DFT results

The (11-20) surface of NaYTl2Cl6 [R-3] (7.5 Å film) was studied in HSE, where its theoretical band gap equals 5.07 eV.
The (100) facet of MgLaRhGe2 [I-4m2] (12.5-Å-thick slab) was studied in HSE, where its theoretical band gap equals 0.00 eV.
Within HSEsol, ZrTa2Nb3 [P4/mmm] is found to have a theoretical band gap of 0.00 eV.
Within SG4, InGa2As3 [C2] (remark: doubtful: the gap is so narrow that the bands may be crossed or inverted) is found to have a theoretical band gap of 0.05 eV.
Within r²SCAN, Zn2Al3 [P-3m1] is found to have a theoretical band gap of 0.00 eV.
Within GGA-PBEsol, Ta5Cr [Cmmm] is found to have a theoretical band gap of 0.00 eV.
Within GGA-PBEsol, Rh4Ni [R-3m] is found to have a theoretical band gap of 0.00 eV.
Within r²SCAN, the (11-20) facet of radium oxide [P63/mmc] (3.9-Å-thick slab) is found to have a theoretical band gap of 1.36 eV.
Within TASK, aluminium monosulfide [Pnnm] is found to have a theoretical band gap of 2.79 eV.
Within HSE12s, the (100) facet of Mg2AgAlS4 [I-42m] (14.2-Å-thick slab) is found to have a theoretical band gap of 2.53 eV.
Within r²SCAN, a film with its surfaces parallel to the (100) planes of Ru3CoAl4 (~8 Å thick ({110} of the parent cubic lattice), outermost Al replaced by Si) is found to have a theoretical band gap of 0.00 eV.
The (110) surface of SrHN [I4mm] (7.9 Å film) was studied in GGA-PBEsol (remark: doubtful: the cell's symmetry or starting geometry may have kept it from a lower structure), where its theoretical band gap equals 0.91 eV.
Na2LiPSe4 [I-4] was studied in HISS, where its theoretical band gap equals 2.80 eV.
Rh5Zn4Si [P4/mmm] was studied in r²SCAN, where its theoretical band gap equals 0.00 eV.
Within HSEsol, Pb2Ti4O9F2 [C2/m] is found to have a theoretical band gap of 3.65 eV. Measurements on it find an optical gap of 3.0 eV (at an unstated temperature, by diffuse reflectance spectroscopy).
Within r²SCAN, the (10-10) facet of Mg5Zn [R32] (6.2-Å-thick slab) is found to have a theoretical band gap of 0.00 eV.